Simulation summary

formula; symmetry; system; measured; theory; remark; result
AgHf2; I4/mmm; -; -; r2SCAN meta-GGA; -; "density of states within about 0.2 eV of the Fermi level 0.354 states/eV per atom; mean Fermi velocity 5.024 10⁵ m/s"
InPb4Te5; I4/mmm; -2% uniaxial strain along [100]; -; r2SCAN meta-GGA; doubtful: the k-mesh, or the interpolation on it, may be too coarse; density of states within about 0.2 eV of the Fermi level 0.143 states/eV per atom
Sn2CSi; R3m; -; -; DFT-LDA; -; "density of states within about 0.2 eV of the Fermi level 0.205 states/eV per atom; mean Fermi velocity 4.140 10⁵ m/s"
PdCo; P-6m2; -; PdCo (alloy, Fm-3m): ordered moment 2 μB (for Co, neutron diffuse scattering); RPBE; -; "density of states within about 0.2 eV of the Fermi level 0.985 states/eV per atom; mean Fermi velocity 3.417 10⁵ m/s; spin polarisation near the Fermi level -73.01 %; largest spin moment on one atom 1.964 μB"
NbMoS3Se; P3m1; -; -; r²SCAN+rVV10; -; density of states within about 0.2 eV of the Fermi level 0.440 states/eV per atom
Li2PtGa; F-43m; -; -; DFT (PBEsol); -; "density of states within about 0.2 eV of the Fermi level 0.338 states/eV per atom; mean Fermi velocity 8.710 10⁵ m/s"
Si2CGe; Cm; -3.6% biaxial strain in the (010) plane, other dimensions held; -; AM05; -; density of states within about 0.2 eV of the Fermi level 0.115 states/eV per atom
In3GaBi4; P-43m; -; -; DFT (PBE); -; density of states within about 0.2 eV of the Fermi level 0.074 states/eV per atom
BiPtRhLi; F-43m; at 6 GPa; -; rSCAN; doubtful: the average over energy may be far from the value at the Fermi level itself, and can even change the other way; density of states within about 0.2 eV of the Fermi level 0.845 states/eV per atom
PtCoNi2Ge2Si2; Pm; -1% biaxial strain in the (010) plane; -; DFT (PBEsol); -; "density of states within about 0.2 eV of the Fermi level 0.300 states/eV per atom; energy relative to the unstrained cell 1.487 meV/atom; mean in-plane stress, positive in tension -1.841 GPa"
Ru2LaNaO6; Amm2; +3% biaxial strain in the (001) plane, other dimensions held; -; DFT (PBE); -; "density of states within about 0.2 eV of the Fermi level 0.549 states/eV per atom; spin polarisation near the Fermi level 0.42 %; largest spin moment on one atom 0.488 μB; energy relative to the unstrained cell 24.64 meV/atom; mean in-plane stress, positive in tension 10.69 GPa"
Ge2SiC; P3m1; -; -; DFT-LDA; -; "density of states within about 0.2 eV of the Fermi level 0.410 states/eV per atom; mean Fermi velocity 6.519 10⁵ m/s"
CrTiPb2O6; P4/mmm; -; -; DFT-LDA; -; "density of states within about 0.2 eV of the Fermi level 0.323 states/eV per atom; spin polarisation near the Fermi level 95.36 %; largest spin moment on one atom 1.842 μB"
thulium; P63/mmc; -; ordered moment 7 μB (hexagonal, for Tm, neutron diffraction); WC; -; "density of states within about 0.2 eV of the Fermi level 11.75 states/eV per atom; mean Fermi velocity 0.315 10⁵ m/s; spin polarisation near the Fermi level -90.44 %; largest spin moment on one atom 1.165 μB"
GePbC2; R3m; -; -; DFT (PBE); -; "density of states within about 0.2 eV of the Fermi level 0.322 states/eV per atom; mean Fermi velocity 6.319 10⁵ m/s"
VNbC2; P4/mmm; on the lattice of TaNbC2; -; DFT (PBE); -; "density of states within about 0.2 eV of the Fermi level 0.601 states/eV per atom; mean Fermi velocity 4.478 10⁵ m/s; shear modulus (Hill average) 159.1 GPa; Young's modulus (Hill average) 376.4 GPa; elastic constant C11 413.3 GPa; elastic constant C12 98.67 GPa"